formula & space group & case & functional & remark & result & observed \\
\hline
NbW3S8 & Pmm2 & - & r²SCAN+rVV10 & - & density ρ 6.776 g cm⁻³; mean NN distance 2.415 angstrom; a-axis lattice constant 3.216 angstrom; cell parameter along the b axis 12.31 angstrom; unit-cell parameter c 5.576 angstrom; mean distance between the sulfur site and the 3 closest atoms 2.423 angstrom & - \\
W2PtSi3 & Cm & - & r²SCAN & - & density ρ 12.55 g cm⁻³; mean NN distance 2.537 angstrom; a-axis lattice constant 8.536 angstrom; cell parameter along the b axis 3.111 angstrom; unit-cell parameter c 6.969 angstrom; β (conventional cell) 112.4 deg & - \\
CoCu & P6$_{3}$/mmc & - & GGA-PBEsol & - & density ρ 9.369 g cm⁻³; mean NN distance 2.455 angstrom; a-axis lattice constant 2.455 angstrom; unit-cell parameter c 8.317 angstrom; mean distance between the copper site and the 12 closest atoms 2.486 angstrom & - \\
MnPtAgAl & F$\bar{4}$3m & - & GGA-PBEsol & - & density ρ 10.76 g cm⁻³; mean NN distance 2.682 angstrom; a-axis lattice constant 6.194 angstrom; mean distance between the aluminum site and the 8 closest atoms 2.682 angstrom & - \\
VP2 & P6/mmm & - & GGA-PBE & - & density ρ 4.749 g cm⁻³; mean NN distance 2.477 angstrom; a-axis lattice constant 4.280 angstrom; unit-cell parameter c 2.488 angstrom; mean distance between the phosphorus site and the 3 closest atoms 2.471 angstrom & VP2 (C2/m): density = 4.557 g/cm³ (X-ray) \\
NiCuIn & P3m1 & - & GGA-PBE & - & density ρ 8.904 g cm⁻³; mean NN distance 2.555 angstrom; a-axis lattice constant 4.225 angstrom; unit-cell parameter c 2.860 angstrom; mean distance between the nickel site and the 11 closest atoms 2.741 angstrom & - \\
rock-salt carborundum & Fm$\bar{3}$m & (001) biaxial strain, ε = +1% & GGA-PBEsol & - & density ρ 4.002 g cm⁻³; mean NN distance 2.002 angstrom; shortest Si–X distance (X in the first shell) 2.002 angstrom; longest Si bond length in the first coordination shell 2.039 angstrom; lattice strain perpendicular to the (001) planes -0.839 % & unstrained SiC (moissanite, P63mc): density = 3.22 g/cm³ (synthetic) \\
L12 PdFe$_{3}$ & Pm$\bar{3}$m & - & GGA-PBE & - & density ρ 8.706 g cm⁻³; mean NN distance 2.644 angstrom; a-axis lattice constant 3.739 angstrom; mean distance between the iron site and the 12 closest atoms 2.644 angstrom & a = 3.818 Å (diffraction) \\
AuSn$_{3}$ & I4/mmm & - & GGA-PBEsol & doubtful & density ρ 9.714 g cm⁻³; unit-cell parameter c 8.714 angstrom & - \\
InGa$_{3}$N$_{2}$Sb$_{2}$ & R3m & - & GGA-PBE & - & density ρ 5.789 g cm⁻³; mean NN distance 2.279 angstrom; a-axis lattice constant 3.859 angstrom; unit-cell parameter c 39.73 angstrom; mean distance between the nitrogen site and the 4 closest atoms 2.235 angstrom & - \\
AlB3P4 & Imm2 & - & r²SCAN+D3(BJ) & - & density ρ 2.297 g cm⁻³; mean NN distance 1.918 angstrom; a-axis lattice constant 3.238 angstrom; cell parameter along the b axis 28.82 angstrom; unit-cell parameter c 5.680 angstrom; average distance from the P site to the atoms in its nearest-neighbour shell 1.876 angstrom & - \\
CuGaW2O8 & C2/c & - & GGA-PBEsol & - & density ρ 8.152 g cm⁻³; mean NN distance 1.885 angstrom; a-axis lattice constant 9.190 angstrom; cell parameter along the b axis 11.34 angstrom; unit-cell parameter c 4.918 angstrom; β (conventional cell) 90.69 deg & - \\
platinum dibismuthide & P$\bar{3}$m1 & initial space group C2/m & GGA-PBE & - & density ρ 12.11 g cm⁻³; mean NN distance 2.797 angstrom; a-axis lattice constant 4.169 angstrom; unit-cell parameter c 5.587 angstrom; minimum distance from Pt to any other atom 2.797 angstrom & PtBi2 (pyrite, Pa-3): density = 13.526 g/cm³ (298 K) \\
SnPtS$_{4}$ & P2/m & - & r²SCAN+D3(BJ) & - & density ρ 5.887 g cm⁻³; mean NN distance 2.422 angstrom; a-axis lattice constant 5.556 angstrom; cell parameter along the b axis 3.609 angstrom; unit-cell parameter c 6.218 angstrom; β (conventional cell) 90.80 deg & - \\
Ge$_{2}$SbInS$_{5}$ & P3m1 & - & r²SCAN+rVV10 & - & density ρ 4.519 g cm⁻³; mean NN distance 2.579 angstrom; a-axis lattice constant 3.796 angstrom; unit-cell parameter c 31.93 angstrom; average distance from the S site to the atoms in its nearest-neighbour shell 2.742 angstrom & - \\
Rb$_{2}$TaNbO$_{6}$ & P4/mmm & - & DFT-LDA & - & density ρ 7.059 g cm⁻³; mean NN distance 2.160 angstrom; a-axis lattice constant 3.992 angstrom; unit-cell parameter c 7.984 angstrom; mean distance between the rubidium site and the 12 closest atoms 2.823 angstrom & - \\